DFT results

- Sc₂TiZnN (P4/mmm, no. 123), uniaxial strain ε = -4.5% along [001]: vdW-DF-C09 density of states within about 0.2 eV of the Fermi level 0.695 states/eV per atom
- Ru₂NiCuAl₂ (P4mm, no. 99), under 5 GPa pressure: LDA density of states within about 0.4 eV of the Fermi level 0.830 states/eV per atom
- SnPt₂SSe₅ (P3m1, no. 156): vdW-DF-cx density of states within about 0.2 eV of the Fermi level 0.141 states/eV per atom
- Sn₃As₂Se₃Te₃ (C2/m, no. 12): r2SCAN mean distance from the As site to its 6 nearest neighbours 2.906 Å
- Mg2AgF5 (Cmcm): vdW-DF2 energy of formation -3.2 eV/atom
- C₇H₄Cl₂O (P2₁, no. 4), under 4 GPa pressure: HSE06+D3(BJ) calculated band gap 3.5 eV
- AgCuHgSnTe₄ (I4̄, no. 82), uniaxial strain ε = -1.5% along [100]: r2SCAN lattice constant c 12.58 Å, density 6.507 g/cm³, mean distance to the nearest neighbour 2.660 Å, shortest distance from Hg to its first shell of neighbours 2.862 Å, longest distance from Hg to its first shell of neighbours 2.862 Å, mean transverse strain 0.595 %
- RaCrS2 (P4/nmm), +3% biaxial strain in the (001) plane: LDA density of states within about 0.2 eV of the Fermi level 0.189 states/eV per atom, spin polarisation near the Fermi level 68.98 %, largest spin moment on one atom 3.184 μB, magnetocrystalline anisotropy (positive for an easy axis) 0.128 meV/atom, magnetocrystalline anisotropy per volume (positive for an easy axis) 0.840 MJ/m³, orbital moment of the most magnetic element -0.021 μB
- Ta₃Co₄Ge₄ (Immm, no. 71): PBEsol volume 14 Å³/atom
- Tl2NbO3F (I4mm): PBEsol mean electronic relative permittivity 5.690, long-wavelength refractive index (mean over directions) 2.385
- PuRu (Pm-3m), +2.4% uniaxial strain along [110], other dimensions held: PBEsol+SOC (remark: doubtful) net moment 1.9 μB/atom
- C₄H₁₂I₆O₄Ta₂ (P1̄, no. 2): rVV10 lowest optical phonon at the zone centre (negative if imaginary) 23.10 cm⁻¹
- CO₂ (Pnma, no. 62), under 2 GPa pressure: rev-vdW-DF2 volume 13 Å³/atom; vs experiment: CO2 (Pa-3) at ambient pressure: volume = 14.82 Å³/atom (150 K, diffraction)
- La₃Ga (P4/mmm, no. 123): HSE06 (remark: doubtful: it relaxed to a cell whose proportions differ from the given one's by over 8%) energy of formation -0.3 eV/atom
- CdO (Fm3̄m, no. 225), (110)-plane biaxial strain: +1%: r2SCAN volume 13 Å³/atom; vs experiment: unstrained CdO (Fm-3m): volume = 12.95 Å³/atom (diffraction)
- C5H6IN3O2 (P212121): r²SCAN+D3(BJ) volume 12 Å³/atom; vs experiment: volume = 12.28 Å³/atom (173 K, diffraction)
- MnNi₅Fe₂ (I4/mmm, no. 139), (001)-plane biaxial strain: -3%: PBEsol strain normal to the (001) plane 3.034 %
- Be₂Hg₂Se₃Te (Cm, no. 8): r2SCAN calculated band gap 0.0 eV
- W₅V₂ (I4/mmm, no. 139), constrained to the Nb₅V₂ lattice: MS-B86bl density of states within about 0.2 eV of the Fermi level 0.586 states/eV per atom
- C₂HgN₂Se₂ (P2₁/c, no. 14), uniaxial strain ε = -1% along [010]: HSE06+D3 calculated smallest direct gap 3.393 eV, energy relative to the unstrained cell 0.119 meV/atom, uniaxial stress, positive in tension -0.099 GPa
- Ni3Sn-type Mn₃Sn: HSE12 net moment 3.1 μB/atom
- Fe₂Ni₉Si (P4/mmm, no. 123): r2SCAN bulk modulus 221 GPa
- LaSeH (P6̄m2, no. 187): HSE06 calculated smallest direct gap 3.230 eV, median energy of the optical transitions 6.249 eV
- TiRh4Zn2Ge (P4/mmm), +2% biaxial strain in the (001) plane: WC density of states within about 0.2 eV of the Fermi level 0.344 states/eV per atom